| Crystal | Space group | System | experimental value | Functional | Remark | Result |
|---|---|---|---|---|---|---|
| alpha-PbO2 | Pbcn | -1% uniaxial strain along [100] | - | PBEsol | - | E_strained − E_unstrained 0.353 meV/atom; uniaxial stress σ (positive in tension) -0.807 GPa |
| rhombohedral GaAl4PSb4 | R3m, No. 160 | +1% biaxial strain in the (0001) plane | - | PBEsol | doubtful: the gap is so narrow that the bands may be crossed or inverted | calculated minimum direct energy gap 0.112 eV |
| HfZrGe2O8 | Cm | on the lattice of HfTiGe2O8 | - | SevenNet-0+D3(BJ) (machine-learned potential) | - | lowest ω_opt(Γ) (< 0 if imaginary) 73.30 cm^-1 |
| Heusler ScPd2Sn | Fm-3m, No. 225 | +2% uniaxial strain along [001] | unstrained ScPd2Sn (Fm-3m): volume = 17.19 Å³/atom (diffraction) | PBEsol | - | average volume per atom 17.1 Å3/atom |
| wurtzite MgTe | P6_3mc, No. 186 | - | band gap = 3.49 eV (β, wurtzite, direct) | PBEsol | - | calculated E_gap 2.39 eV |
| CdHg2Te3 | Cmc21 | - | - | r²SCAN | - | highest phonon frequency at q = 0 for the cell used in the calculation 145.9 cm^-1; alloy formation enthalpy from the P63mc parent compounds CdTe and HgTe 4.289 meV/atom |
| trigonal BaV2F6 | P-31m, No. 162 | - | - | TM | not the ground state | highest spin magnetic moment among all atomic sites 2.665 μB |
| TaNb3 | P2/m | - | - | PET-MAD-S 1.6 (machine-learned potential) | - | bulk modulus B0 111 GPa |
| rhombohedral Mg7Se3Te4 | R3m, No. 160 | - | - | r²SCAN | - | volumetric mass density 3.576 g/cc; average nearest-neighbor distance ⟨dNN⟩ 2.662 Å; a-axis length 4.411 Å; c lattice constant 75.86 Å; average nearest-neighbor distance at the 4-coordinate Mg site 2.707 Å |
| trigonal TiNb2Si2C5 | P3m1, No. 156 | - | - | r²SCAN | without LO-TO splitting | ω_max(Γ) 794 cm^-1 |
| rhombohedral Ge2Si2C | R3m, No. 160 | - | - | HSE06 | - | density of states within about 0.2 eV of the Fermi energy 0.082 states/eV per atom |
| Li2CaMgBr4Cl2 | P1 | - | - | r²SCAN+D3(BJ) | doubtful: it includes the strain energy of another functional's geometry | formation energy -2.15 eV atom⁻¹ |
| monoclinic InGaBAlP4 | Pm, No. 6 | - | - | HSE06 | - | calculated E_gap 1.24 eV |
| 10H-ZnS | - | -0.75% biaxial strain in the (11-20) plane | unstrained ZnS (sphalerite, F-43m): band gap = 3.6 eV | HSE06 | - | calculated E_gap 3.42 eV |
| tetragonal AlSb | P4_2/mnm, No. 136 | -1.5% uniaxial strain along [110], other dimensions held | - | r²SCAN | - | average nearest-neighbor distance ⟨dNN⟩ 2.652 Å; shortest Al–neighbor distance in the first coordination shell 2.649 Å; longest Al bond length in the first coordination shell 2.684 Å |
| hexagonal TaMoSi | P-62m, No. 189 | - | - | MS2 | - | density of states within about 0.2 eV of the Fermi energy 0.342 states/eV per atom |